Computed values

crystal & symmetry & system & theory & remark & result & lab value \\
\hline
rhombohedral Sn$_{2}$RbCsO$_{3}$ & R$\bar{3}$m, No. 166 & substitutional nitrogen on the oxygen site, 1 in 12 & CAM-B3LYP & - & computed gap between filled and empty levels 3.271 eV; net spin moment of the cell 1 μB; largest spin moment on one atom 0.351 μB & - \\
rhombohedral ZnCu$_{2}$IrSc$_{4}$(10$\bar{1}$0) surface & R$\bar{3}$m, No. 166 & 5.3 Å film & r2SCAN+D3(BJ)-ATM & - & density of states within about 0.2 eV of the Fermi level 0.818 states/eV per atom & - \\
TaCr2 & Fd-3m & - & LAK & - & density of states within about 0.4 eV of the Fermi level 0.868 states/eV per atom & - \\
cubic IrFeTi$_{2}$(110) surface & Fm$\bar{3}$m, No. 225 & 4.3 Å film & SevenNet-0 (machine-learned potential) & - & surface energy 1.55 J/m² & - \\
orthorhombic SrLiAs(010) surface & Pnma, No. 62 & 9.0 Å film & PBEsol+D3 & - & computed smallest direct gap 1.260 eV & - \\
triclinic ordered Cd$_{0.625}$Hg$_{0.25}$Zn$_{0.125}$S & P1, No. 1 & neutral mercury antisite on the cadmium site (site 3 of 5), 32-atom cell, from the pure elements & vdW-DF-cx & doubtful: it includes the strain energy of another functional's geometry & defect formation energy 0.74 eV & - \\
rhombohedral AgYSSe & R$\bar{3}$m, No. 166 & - & r²SCAN & - & lattice constant a 4.402 Å; lattice constant c 33.40 Å & - \\
Cu7Al3 & C2/m & (100) surface, 19.2 Å film & r²SCAN & - & density of states within about 0.2 eV of the Fermi level 0.288 states/eV per atom & - \\
rutile VO2 & P42/mnm & Pb substituting for V, 1 in 8 & r2SCAN+rVV10 & - & density of states within about 0.4 eV of the Fermi level 0.349 states/eV per atom; spin polarisation near the Fermi level 98.47 %; net spin moment of the cell 7 μB; largest spin moment on one atom 1.062 μB & - \\
monoclinic NbTa$_{2}$SbO$_{10}$ & Cm, No. 8 & substitutional nitrogen on the oxygen site (site 2 of 8), 5% N & r²SCAN & - & lattice constant a 7.710 Å; lattice constant b 7.667 Å; lattice constant c 6.927 Å; mean distance from the doped site to its 2 nearest neighbours 1.996 Å; change in volume per atom -0.395 % & - \\
Mg2InGa & P4/mmm & Zn substituting for In, 25% Zn & AM05 & - & density of states within about 0.4 eV of the Fermi level 0.347 states/eV per atom & - \\
tetragonal Pd$_{5}$ZrSc$_{4}$ & P4/mmm, No. 123 & - & GGA-PBEsol & - & density of states within about 0.2 eV of the Fermi level 0.768 states/eV per atom & - \\
monoclinic AlInTe$_{3}$ & Cc, No. 9 & - & N12-SX & - & mean electron mass 0.26 electron masses & - \\
orthorhombic Mo$_{3}$Ti$_{5}$N$_{4}$ & Pmm2, No. 25 & substitutional bismuth on the molybdenum site (site 1 of 3), 1 in 6 & GGA-PBEsol & - & density of states within about 0.4 eV of the Fermi level 0.648 states/eV per atom & - \\
Sr2RhGa & R3m & (11-20) surface, 4.3 Å film & r²SCAN & - & computed band gap 0.00 eV & - \\
α-VIr & Cmmm & (100) surface, 11.5 Å film & HSE & - & work function 4.70 eV & - \\
tetragonal Ga$_{2}$Ca$_{2}$Sr & P4/mbm, No. 127 & - & MACE-MPA-0 (machine-learned potential) & doubtful: it relaxed to a cell whose proportions differ from the given one's by over 8% & elastic constant C44 18.90 GPa; Poisson's ratio (Hill average) 0.254; longitudinal speed of sound in a polycrystal 3.877 km/s; transverse speed of sound in a polycrystal 2.227 km/s; elastic Debye temperature 236.9 K & - \\
hexagonal Al$_{3}$Ni$_{2}$CoZr$_{3}$(10$\bar{1}$0) surface & P$\bar{6}$2m, No. 189 & 17.6 Å film & HSE12 & doubtful: it includes the strain energy of another functional's geometry & surface energy 2.21 J/m² & - \\
CaAgSb & Pnma & (010) surface, 6.8 Å film & HSE & - & computed band gap 0.87 eV & - \\
orthorhombic NiWTi$_{2}$ & Cmmm, No. 65 & - & r²SCAN & - & Poisson's ratio (Hill average) 0.353; longitudinal speed of sound in a polycrystal 5.201 km/s; transverse speed of sound in a polycrystal 2.478 km/s; elastic Debye temperature 338.7 K & - \\
tetragonal RhRuBaP$_{2}$ & I$\bar{4}$m2, No. 119 & - & GGA-PBEsol & - & density of states within about 0.4 eV of the Fermi level 0.401 states/eV per atom & - \\
tetragonal Cu$_{2}$BaP$_{2}$ & I4/mmm, No. 139 & - & MACE-MPA-0 (machine-learned potential) & - & energy of formation -0.52 eV per atom & - \\
orthorhombic AlAg & Pmmn, No. 59 & - & EAM (force field) & - & volume 16.9 Å³ per atom & AlAg (R-3m): volume = 17.18 Å³/atom (diffraction) \\
As2Sb2Te2Se & P21/m & - & mBEEF & doubtful: it includes the strain energy of another functional's geometry & energy of formation 0.02 eV per atom & - \\